DFT results

* ZrAuIn [P63mc, hexagonal]: HSE12s density of states within about 0.2 eV of the Fermi level 0.236 states/eV per atom
* BaSr3Au2O4I2 [Cm]: HSEsol (remark: doubtful: it includes the strain energy of another functional's geometry) energy of mixing from Ba2AuO2I and Sr2AuO2I in the R-3m structure 5.459 meV/atom
* RbK3N4F2 [Cm, monoclinic]: r2SCAN meta-GGA lowest optical phonon at the zone centre (negative if imaginary) 75.28 cm⁻¹
* zinc-blende SiGe [F-43m], +2.4% biaxial strain in the (110) plane: GFN1-xTB (tight binding) lowest optical phonon at the zone centre (negative if imaginary) 299.6 cm⁻¹
* Na2POF5 [Imm2, orthorhombic]: r2SCAN meta-GGA energy of formation -2.73 eV per atom
* MgGeP2 [I-42d]: HSE06 hybrid DFT (remark: doubtful: it includes the strain energy of another functional's geometry) energy of formation -0.38 eV per atom
* MgCd2F6 [P-31m, trigonal]: r2SCAN+rVV10 volume 12.9 Å³ per atom
* Rb2SO2F4 [I4/mmm, tetragonal]: HSE06 hybrid DFT energy of formation -1.97 eV per atom
* Hg5SSeTe3 [R3m, rhombohedral], -1% axial strain in the [0001] direction: SOGGA lowest optical phonon at the zone centre (negative if imaginary) 14.17 cm⁻¹
* YCuOS [P4/nmm], at 5 GPa: r2SCAN meta-GGA volume 14.5 Å³ per atom
* PbAl2ZrO6 [P-3m1, trigonal]: DFT (PBEsol) bulk modulus 162 GPa
* Ni3Sb [Pm-3m, cubic]: HSEsol volume 12.1 Å³ per atom [observed: Ni3Sb (Pmmn): volume = 13.02 Å³/atom (diffraction)]
* Y4AsSbBi2 [P2/m, monoclinic], in the Sc4AsSbBi2 lattice: rev-vdW-DF2 density of states within about 0.2 eV of the Fermi level 0.158 states/eV per atom
* TlPbGaH6 [P3m1, trigonal]: HSE06 hybrid DFT calculated band gap 2.06 eV
* BaAuSi2P3 [P21/m, monoclinic]: TASK mean electron mass 0.45 electron masses
* CaLuZn4 [F-43m, cubic]: r2SCAN meta-GGA density of states within about 0.2 eV of the Fermi level 0.394 states/eV per atom, Drude plasma energy (mean over directions) 5.086 eV, resistivity times mean free path, ρλ (mean over directions) 13.54 10⁻¹⁶ Ω m²
* Sn2Ge2S3Se [Cm, monoclinic], biaxially strained by +1% in the (001) plane: HSE06 hybrid DFT calculated band gap 0.23 eV
* Zn2MnI6 [P-31m, trigonal]: HSE06 hybrid DFT calculated band gap 2.77 eV
* SrHfAs2O8 [P-3m1, trigonal]: HSE06 hybrid DFT calculated band gap 5.72 eV
* Ba2CaMgN8 [C2, monoclinic]: r2SCAN meta-GGA density 3.914 g/cm³, mean distance to the nearest neighbour 1.623 Å, lattice constant a 13.75 Å, lattice constant b 4.435 Å, lattice constant c 6.594 Å, β of the conventional cell 107.8 °
* AuMg2GaO4 [I-42m, tetragonal]: HSE06 hybrid DFT volume 12.7 Å³ per atom
* HgZnS2 [Pna21], +1% biaxial strain in the (001) plane: PET-MAD-S 1.6 (machine-learned potential) energy relative to the unstrained cell 1.565 meV/atom, mean in-plane stress, positive in tension 1.099 GPa
* RbGaSbH [P3m1, trigonal]: DFT (PBEsol) lowest optical phonon at the zone centre (negative if imaginary) 72.08 cm⁻¹
* MgLa4Cu [P4/mmm, tetragonal]: DFT (PBEsol) (remark: without LO-TO splitting) top optical phonon 196 cm⁻¹
* Cs2RbIrH6 [Fm-3m, cubic]: DFT (PBEsol) longitudinal speed of sound in a polycrystal 2.822 km/s, transverse speed of sound in a polycrystal 1.592 km/s, elastic Debye temperature 204.1 K
* chalcopyrite zinc tin nitride, -1% axial strain in the [001] direction: DFT (PBEsol) volume 13.4 Å³ per atom
* BaCu3In [I4mm]: r2SCAN meta-GGA calculated band gap 0.00 eV
* NaPVO4 [I-4, tetragonal], in the NaBVO4 lattice: r2SCAN+D3(BJ) net moment 0.43 μB per atom
* In2AlNAs2 [P3m1]: DFT-LDA (remark: without LO-TO splitting) top optical phonon 512 cm⁻¹
* InSn2 [C2/m, monoclinic]: r2SCAN+D3(BJ)-ATM volume 26.6 Å³ per atom
* ZrNbTi2Si4 [Pm, monoclinic]: optPBE-vdW energy of formation -0.67 eV per atom
* Hf2GaN [P63/mmc, hexagonal]: r2SCAN+D3(BJ)-ATM volume 15.3 Å³ per atom